CrLaTeO₆ [P-31c, trigonal], uniaxial strain ε = +1.5% along [11-20] by r²SCAN -> lattice parameter c 10.36 Å, volumetric mass density 5.694 g/cm3, mean nearest-neighbour distance 1.995 Å, minimum first-shell distance around La 2.448 Å, distance from lanthanum to the furthest atom in its first coordination sphere 2.454 Å, strain averaged over the two transverse directions -0.551 %
Fe₅Y₃GeO₁₄ [P3, trigonal] by PBE+U -> a 8.033 Å, lattice parameter c 5.188 Å
KAgO [F-43m] by PW91 -> formation energy -0.41 eV/atom
B2 YMg [Pm-3m, cubic] by GGA-PBEsol -> a 3.757 Å, volumetric mass density 3.545 g/cm3, mean nearest-neighbour distance 3.254 Å [lab value: a = 3.796 Å (experiment quoted from Pearson's Handbook)]